We ran B3LYP on β-CdTeO3 in Pnma and found that its theoretical E_g^dir is 4.31 eV.
When HgCl (I4/mmm) is measured, the volume is 27.35 Å³/atom (diffraction). When HgCl in I4/mmm is calculated with r2SCAN, the cell volume per atom is 28.2 A^3/atom.
Measurements on SrSe (Fm-3m) find a = 6.23 Å (cF8). When rock-salt SrSe in Fm-3m is calculated with PBE+D3, the a-axis lattice constant is 6.213 Å.
Experimentally, AlVTe2O8 (P21/c) has a volume of 13.05 Å³/atom (298 K, diffraction). When AlVTe2O8 in P21/c is calculated with r²SCANh, the cell volume per atom is 13.1 A^3/atom.
As measured, SbF3 (Ama2) has a = 7.26, b = 7.46, c = 4.95 Å (single crystal, single-crystal diffraction, on the paper's own axes). When SbF3 in Ama2 is calculated with optB88-vdW, the a-axis lattice constant is 7.209 Å, the b-axis lattice constant is 7.363 Å and the c is 4.817 Å.
Experiment gives Bi4Si3O12 (I-43d) a volume of 14.38 Å³/atom (diffraction). We ran r²SCAN0 on eulytite (Bi4Si3O12) and found that its cell volume per atom is 14.3 A^3/atom.
We ran HSEsol on TiBr2 in P-3m1 and found that its theoretical electronic band gap is 2.29 eV.
In experiments on Ba4B11O20F (Cmc21), a = 18.811, b = 10.715, c = 8.603 Å (296 K, diffraction, on the paper's own axes). When Ba4B11O20F in Cmc21 is calculated with revTPSS, the a-axis lattice constant is 18.951 Å, the b-axis lattice constant is 10.763 Å and the c is 8.683 Å.
We ran r²SCANh on sillenite Bi12GeO20 and found that its formation energy is -1.33 eV/atom.
As measured, YMg (Pm-3m) has a shear modulus of 26.8 GPa (Voigt average from measured stiffnesses), a C11 of 53.3 GPa and a C12 of 36.4 GPa. We ran PBE+D3 on B2 YMg in Pm-3m and found that its polycrystalline shear modulus G is 22.2 GPa, its polycrystalline elastic modulus E is 56.8 GPa, its isotropic Poisson's ratio is 0.277, its second-order elastic constant C11 is 53.9 GPa, its second-order elastic constant C12 is 36.8 GPa and its second-order elastic constant C13 is 36.8 GPa.
Measurements on Pd3Pb (Pm-3m) find a formation enthalpy of -118 kJ/mol (give or take 0.032, by direct synthesis calorimetry). We ran optB86b-vdW on L12 Pd3Pb and found that its formation energy is -0.29 eV/atom.
As measured, CaMgSi2O6 (C2/c) has a bulk modulus of 113 GPa (diopside). We ran vdW-DF2, Reuss's bound, as under hydrostatic pressure on CaMgSi2O6 diopside and found that its bulk modulus B is 99 GPa.
Experiment gives Be3Al2Si6O18 (P6/mcc) a = 9.215, c = 9.19 Å (beryl, 298 K). We ran LDA on Be3Al2Si6O18 in P6/mcc and found that its a-axis lattice constant is 9.157 Å and its c is 9.180 Å.
As measured, CsI (Pm-3m) has a band gap of 6.2 eV. When CsCl-type CsI (on the r2SCAN+rVV10 structure) is calculated with r²SCAN0, the theoretical electronic band gap is 6.05 eV.
Experiment gives NiSi (Pnma) a formation enthalpy of -86.1 kJ/mol (298 K). We ran MS2 on MnP-type NiSi in Pnma and found that its formation energy is -0.37 eV/atom.
Measurements on BaMn2As2 (I4/mmm) find an ordered moment of 3.88 μB (for Mn, at 10 K, by neutron diffraction, on a powder). We ran vdW-DF-cx on BaMn2As2 in I4/mmm and found that its Mn spin moment is 3.23 μB.
Measurements on GdAlO3 (Pnma) find a shear modulus of 120 GPa (perovskite, isotropic aggregate value). When orthorhombic GdAlO3 is calculated with PBE0, the polycrystalline shear modulus G is 123 GPa, the polycrystalline elastic modulus E is 306 GPa, the isotropic Poisson's ratio is 0.248, the second-order elastic constant C11 is 301 GPa, the second-order elastic constant C12 is 127 GPa and the second-order elastic constant C13 is 122 GPa.
As measured, Ba2BiInSe5 (Cmc21) has a = 4.328, b = 19.117, c = 13.181 Å (293 K, diffraction, on the paper's own axes). We ran RPBE on Ba2BiInSe5 in Cmc21 and found that its a-axis lattice constant is 4.412 Å, its b-axis lattice constant is 19.764 Å and its c is 13.668 Å.
When LuNiC2 (monoclinic CDW superstructure, Cm) is measured, the Debye temperature is 500 K (single crystal, calorimetric, low temperature specific heat). We ran B3LYP on LuNiC2 in Amm2 and found that its θ_D is 480 K.
When SrZrO3 in Pnma (on the r2SCAN structure) is calculated with PBE0, the theoretical E_g^dir is 6.11 eV.
When Cs2CdGe3S8 in P212121 is calculated with vdW-DF2, the formation energy is -0.76 eV/atom.
Experiment gives PdCrO2 (R-3m) a = 2.923, c = 18.093 Å (delafossite, 300 K, hexagonal setting, synchrotron X-ray powder diffraction). We ran PBE+U on PdCrO2 in R-3m and found that its a-axis lattice constant is 2.973 Å and its c is 18.200 Å.
In experiments on ErVO4 (I41/amd), the C11 is 256.6 GPa (Brillouin scattering), the C12 is 53 GPa (Brillouin scattering) and the C13 is 79 GPa (Brillouin scattering). We ran revPBE on zircon ErVO4 and found that its polycrystalline shear modulus G is 49.5 GPa, its polycrystalline elastic modulus E is 131 GPa, its isotropic Poisson's ratio is 0.322, its second-order elastic constant C11 is 217 GPa, its second-order elastic constant C12 is 43.0 GPa and its second-order elastic constant C13 is 80.7 GPa.
Measurements on NdVO4 (I41/amd) find a volume of 14.39 Å³/atom (diffraction). We ran vdW-DF3-opt2 on zircon-type NdVO4 and found that its cell volume per atom is 14.5 A^3/atom.